Calculated properties

Crystal; Symmetry; Case; observed; Theory; Remark; Calculated E_g [eV]
F6InNaRb2; I4/m; +1.2% biaxial strain in the (110) plane; -; HSE06; -; 7.68
Zr4AlC2As; P-6m2; on the lattice of Zr4SnC2As; -; r2SCAN; -; 0.00
Hf3ZrCN3; Pm-3m; +1.6% biaxial strain in the (110) plane, other dimensions held; -; HSE06; -; 0.00
La5TiIn2N2; I4/mmm; -; -; WC; -; 0.00
KO4Rb2V; I-42m; at 2.5 GPa; -; MS0; -; 4.20
AlB2As3; I-4m2; at 7.5 GPa; -; HSE06; -; 1.21
CoCuPd8; Cmmm; at 3 GPa; -; HSE06; -; 0.00
NiPd2; I4/mmm; +3% uniaxial strain along [001], other dimensions held; -; r2SCAN; -; 0.00
AlGaN3Sc; P3m1; +1.5% biaxial strain in the (0001) plane, other dimensions held; -; DSH; -; 2.84
CaCsI4Rb; I4mm; -; -; r2SCANh; -; 4.83
BaFMgP; P4/nmm; -; -; LDA; -; 1.65
thenardite-type silver(I) sulfate; -; -; optical gap = 3.86 eV (at room temperature, by diffuse reflectance, on a polycrystalline sample); HSE06; -; 2.91
KScTe2; P63/mmc; on the lattice of RbScTe2; -; HSEsol; -; 1.52
CdInSc2; C2/m; -; -; HSE06; -; 0.00
S8SnTi2Zr; Cm; -; -; HSE06+D3(BJ); doubtful; 0.67
Ga4AlP3As2; Imm2; -; -; r2SCAN; -; 1.62